Calculated properties

Ba2In2O5 (P21/c) / GGA-PBEsol / volume: 22.6 Å³ per atom; vs observed: Ba2In2O5 (Ima2): volume = 16.97 Å³/atom (diffraction)
NaCoCl3 (Cmc21) / r2SCAN+D3(BJ) / volume: 23.8 Å³ per atom
Co6BSn2 (P-62m) / GGA-PBEsol / volume: 12.1 Å³ per atom
Ru3Ni3Ge2Si2 (Cm), under biaxial strain of +1% in the (010) plane / r²SCAN / volume: 13.9 Å³ per atom